DFT results

Formula, Space group, Case, Functional, Result, experiment
ScAu3, P63/mmc, "neutral Au interstitial, 24-atom cell", MS2, density of states within about 0.4 eV of the Fermi level 0.458 states/eV per atom, -
Hf2TiN3, #12, "(1 0 0) surface, 13.2 Å film", vdW-DF-cx, calculated band gap 0.00 eV, -
Ir3TeSe5, #8, -, PET-OMat-S (machine-learned potential), shear modulus (Hill average) 44.92 GPa; Young's modulus (Hill average) 115.6 GPa; highest zone-centre vibration of the computed cell 237.4 cm⁻¹; energy of mixing from IrTe2 and IrSe2 in the C2/m structure -2.331 meV/atom; Poisson's ratio (Hill average) 0.286; longitudinal speed of sound in a polycrystal 3.931 km/s, -
sellaite (MgF2), -, -, PBE+D3(BJ), calculated band gap 7.11 eV, band gap = 12.4 eV (reflectance)